| crystal | symmetry | case | observed | theory | remark | result |
|---|---|---|---|---|---|---|
| tetragonal CdHg₄Te₅ | I-4m2, #119 | - | - | PBE | - | elastic constant C44 18.58 GPa; Poisson's ratio (Hill average) 0.332; longitudinal speed of sound in a polycrystal 2.710 km/s; transverse speed of sound in a polycrystal 1.358 km/s; elastic Debye temperature 136.4 K |
| trigonal Ta₃MoS₇Se | P3m1, #156 | - | - | rev-vdW-DF2 | doubtful | density of states within about 0.4 eV of the Fermi level 0.481 states/eV per atom |
| P-AuBr | - | - | - | r2SCAN+D3(BJ) | doubtful | mean distance to the nearest neighbour 2.473 Å; mean distance from the Br site to its 2 nearest neighbours 2.473 Å |
| tetragonal Rb₂SrV₂O₇ | I4/mmm, #139 | - | - | PBE+U | - | volume 14.1 Å³ per atom |
| PbO | - | nanosheet, +0.5% uniaxial strain along a shortest lattice vector | - | PBE0@PBE | - | electron affinity 1.61 eV |
| Pb3ZnS2Se2 | P3m1 | - | - | PBEsol | - | volume 30.4 Å³ per atom |
| Ni3Pb2 | R-3m | - | - | EAM (force field) | - | elastic constant C11 83.56 GPa; elastic constant C12 84.78 GPa; elastic constant C13 65.93 GPa; elastic constant C33 96.37 GPa; elastic constant C44 14.44 GPa |
| WSe₂ | - | nanosheet | - | rSCAN | - | computed smallest direct gap 1.644 eV |
| orthorhombic HfGeO₄ | Pmn2₁, #31 | - | - | CHGNet 0.3.0 (machine-learned potential) | - | lowest optical phonon at the zone centre (negative if imaginary) 78.28 cm⁻¹ |
| orthorhombic GaVS₄ | Cmcm, #63 | -0.8% biaxial strain in the (001) plane | - | PBEsol | - | lattice constant a 6.775 Å; lattice constant b 9.934 Å; lattice constant c 7.122 Å; density 3.449 g/cm³; mean distance to the nearest neighbour 2.178 Å; shortest distance from V to its first shell of neighbours 2.076 Å |
| rhombohedral Cr₂VWMn₄ | R-3m, #166 | +2.25% biaxial strain in the (0001) plane, other dimensions held | - | PET-OMAD-S (machine-learned potential) | - | energy relative to the unstrained cell 19.22 meV/atom; mean in-plane stress, positive in tension 11.31 GPa |
| tetragonal Mn₃Ru₃In₂C₂ | P4mm, #99 | - | - | PBEsol | - | density of states within about 0.2 eV of the Fermi level 0.608 states/eV per atom; spin polarisation near the Fermi level -25.21 %; largest spin moment on one atom 2.293 μB; energy relative to the P-4m2 order 2.405 meV/atom |
| trigonal AuYSe₂ | P3m1, #156 | on the lattice of AuBiSe2 | - | PBEsol | - | mean distance to the nearest neighbour 2.658 Å; mean distance from the Y site to its 4 nearest neighbours 2.718 Å |
| trigonal Hf₂S₃Te | P3m1, #156 | - | - | optB88-vdW | - | volume 24.7 Å³ per atom |
| orthorhombic W₅Mo₂ | Fmmm, #69 | - | - | r2SCAN | - | density of states within about 0.2 eV of the Fermi level 0.469 states/eV per atom |
| cubic NiAl | P2₁3, #198 | - | NiAl (Pm-3m): volume = 11.96 Å³/atom (diffraction) | PBE | - | volume 12.4 Å³ per atom |
| MgCd3Zn3Se7 | R3m | +3% biaxial strain in the (0001) plane | - | PBEsol | - | hole mass (harmonic mean over directions) 1.136 m_e; energy relative to the unstrained cell 12.36 meV/atom; mean in-plane stress, positive in tension 2.660 GPa |
| monoclinic Ni₃Ag₃Sn₂ | Pm, #6 | +1% biaxial strain in the (001) plane | - | LDA | - | volume 15.1 Å³ per atom |
| hexagonal TaWAl | P-6m2, #187 | - | - | r2SCAN | without LO-TO splitting | top optical phonon 250 cm⁻¹ |
| orthorhombic HfCoSi₄ | Amm2, #38 | - | - | PET-OMat-S (machine-learned potential) | - | lowest optical phonon at the zone centre (negative if imaginary) -46.81 cm⁻¹ |
| orthorhombic FeNiB | Ima2, #46 | - | - | PBE | - | net moment 0.82 μB per atom |
| trigonal LaMn₂SbBi | P3m1, #156 | - | - | RPBE | - | density of states within about 0.2 eV of the Fermi level 0.577 states/eV per atom; spin polarisation near the Fermi level 6.64 %; largest spin moment on one atom 3.488 μB |
| trigonal Ir₂Pd₂GeSi | P3m1, #156 | - | - | PET-OMat-S (machine-learned potential) | - | elastic constant C44 72.12 GPa |
| TaWMo2P4 | Amm2 | +1% biaxial strain in the (001) plane | - | PBEsol | - | density of states within about 0.2 eV of the Fermi level 0.451 states/eV per atom; energy relative to the unstrained cell 4.075 meV/atom; mean in-plane stress, positive in tension 4.578 GPa |
| tetragonal La₂CuAl | P4/mmm, #123 | -0.5% uniaxial strain along [001] | - | PBE | - | volume 26.0 Å³ per atom |
| β-Li2TiO3 | C2/c | - | - | PBE | - | shortest distance from O to its first shell of neighbours 1.965 Å; longest distance from O to its first shell of neighbours 2.222 Å |
| Li2TaNbO6 | R-3 | - | - | r2SCAN+rVV10 | - | energy of formation -2.89 eV per atom |
| hexagonal InGaS₂ | P-6m2, #187 | +4.5% biaxial strain in the (0001) plane | - | optB88-vdW | - | computed band gap 0.00 eV |
| trigonal ScYAl₂O₆ | P-3m1, #164 | - | - | PBEsol | - | lattice constant a 3.330 Å; lattice constant c 11.45 Å; density 4.285 g/cm³; mean distance to the nearest neighbour 1.922 Å; shortest distance from O to its first shell of neighbours 1.833 Å; longest distance from O to its first shell of neighbours 1.923 Å |
| rhombohedral Y₂AlGaO₆ | R3, #146 | - | - | PBEsol | - | computed smallest direct gap 3.453 eV |
| tetragonal BaCaHf₂O₆ | P4/mmm, #123 | - | - | PBEsol | - | volume 13.9 Å³ per atom |
| tetragonal SrLaFe₂O₆ | P4/mmm, #123 | -1% uniaxial strain along [001] | - | PBEsol | - | net moment 0.63 μB per atom |